Calculated properties

crystal  space group  case  method  remark  top optical phonon [cm⁻¹]  measured
BaPt3Cu2  #191  -  hybrid DFT (HSE06)  without LO-TO splitting  238  -
SnMoS4  #8  (100) plane strained biaxially by +4.5%, remaining dimensions unchanged  rVV10  without LO-TO splitting  349  -
NbVMo4  #65  -  SevenNet-l3i5 (machine-learned potential)  without LO-TO splitting  226  -
magnesium silicide  #129  -  DFT (PBEsol)  without LO-TO splitting  327  Mg2Si (Fm-3m): highest zone-centre phonon = 267 cm⁻¹ (at 300 K)
Zr2BiSb  #160  -  PET-MAD-S 1.6 (machine-learned potential)  without LO-TO splitting  205  -
aluminum diboride  #191  uniaxially strained by +1.2% along [11-20]  DFT (LDA)  without LO-TO splitting  994  unstrained AlB2 (hexagonal AlB2-type, P6/mmm): highest zone-centre phonon = 980 cm⁻¹ (Raman scattering)
V3W  #225  -  DFT (r2SCAN)  without LO-TO splitting  285  -
Ga2Si2O7  #227  -  DFT (r2SCAN)  without LO-TO splitting  955  -
Ti5WAu2  #115  -  PET-OMat-S (machine-learned potential)  without LO-TO splitting  320  -
MnBeZn2O4  #121  -  SevenNet-l3i5 (machine-learned potential)  without LO-TO splitting  627  -
Sr2Au  Pnnm  -  DFT (PBEsol)  without LO-TO splitting  131  -
CdIn2SiN4  #121  -  PET-OMat-S (machine-learned potential)  without LO-TO splitting  744  -
Cs2NaNbSe4  I-42m  -  SevenNet-0 (machine-learned potential)  without LO-TO splitting  299  -
Sr2Pt2GaGe  #99  -  hybrid DFT (HSE06)  without LO-TO splitting  175  -
W4Rh  #87  -  SevenNet-l3i5 (machine-learned potential)  without LO-TO splitting  191  -
Ga4PAs2Sb  #82  uniaxially strained by -1% along [110]  GFN1-xTB (tight binding)  without LO-TO splitting  297  -